ordered Ga0.25Al0.75 (C2/m); HSE12s+SOC; mean density of states in a window of roughly ±0.2 eV centred on EF: 0.320 states/eV per atom; average Fermi velocity: 14.10 10⁵ m/s
ordered BaGa2Se1.5S0.5Te2 (Pm); PET-MAD-S 1.6 (machine-learned potential); aggregate shear-wave velocity VS: 1.788 km s⁻¹; Debye temperature from elastic constants: 185.5 K
CrFeTa2 (P4/mmm); HSE06; mean density of states in a window of roughly ±0.2 eV centred on EF: 0.551 states/eV per atom; spin polarization near the Fermi level: -7.12 %; maximum site-projected spin moment: 2.421 μ_B
FH2Na3 (Immm), 1.5 GPa; PBEsol; frequency of the lowest Γ-point optical mode (negative values denote imaginary frequencies): 149.9 cm-1
Ag2FrRbTe2 (P-3m1), applied [11-20]–[1-100] shear of +2.25%; PBEsol; frequency of the lowest Γ-point optical mode (negative values denote imaginary frequencies): 34.11 cm-1
Mg4Nb2O9 (P6_3/m); PBEsol; E_form: -2.7 eV atom⁻¹ [observed: Mg4Nb2O9 (P-3c1): formation enthalpy = -4424 kJ/mol (powder, DSC heat of reaction of MgO with Nb2O5)]
molybdenum monoarsenide (MoAs) (P-6m2); r2SCAN+rVV10; computed band gap: 0.0 eV
tricopper antimonide (Cu3Sb) (P6_3/mmc); HSE06; mean density of states in a window of roughly ±0.2 eV centred on EF: 0.182 states/eV per atom